{"compound": "Ta2FeCu", "space_group": "P4/mmm", "system": "on the lattice of Hf2FeCu", "method": "AM05", "computed electronic band gap [eV]": 0.00}
{"compound": "C4H9NO2Se", "space_group": "P-1, no. 2", "system": "-0.5% uniaxial strain along [010]", "method": "LDA", "computed electronic band gap [eV]": 3.75}
{"compound": "Ca2LaAuTe4", "space_group": "P2/m, no. 10", "method": "HSE06", "computed electronic band gap [eV]": 0.58}
{"compound": "La2Cr2C3", "space_group": "C2/m, no. 12", "method": "HSE06", "computed electronic band gap [eV]": 0.00}
{"compound": "Sc2PAs", "space_group": "P6_3/mmc, no. 194", "method": "r2SCAN", "computed electronic band gap [eV]": 0.00}
{"compound": "ε-InSe", "space_group": "P-6m2", "system": "+2.4% uniaxial strain along [11-20]", "method": "evGW0@r2SCAN", "computed electronic band gap [eV]": 1.25, "experimental value": "unstrained InSe (P-6m2): band gap 1.31 eV (4 K, near-band-edge photoluminescence peak)"}
{"compound": "CuAuSn", "space_group": "I4/mmm, no. 139", "system": "+3% biaxial strain in the (001) plane, other dimensions held", "method": "LDA", "computed electronic band gap [eV]": 0.00}
{"compound": "Ni2MnSb", "space_group": "Pm-3m, no. 221", "system": "-2.4% biaxial strain in the (001) plane", "method": "PBEsol", "computed electronic band gap [eV]": 0.00}
{"compound": "TaCoGe2", "space_group": "P4/nmm", "method": "HSE06", "computed electronic band gap [eV]": 0.00}
{"compound": "VTi4S6Se4", "space_group": "P3m1, no. 156", "system": "on the lattice of VSn4S6Se4", "method": "HSE06", "computed electronic band gap [eV]": 0.00}
{"compound": "WAu5", "space_group": "Cmmm", "method": "PBEsol", "computed electronic band gap [eV]": 0.00}
{"compound": "HfZrTi2O8", "space_group": "Cm, no. 8", "system": "-0.8% biaxial strain in the (001) plane", "method": "r2SCAN", "computed electronic band gap [eV]": 3.14}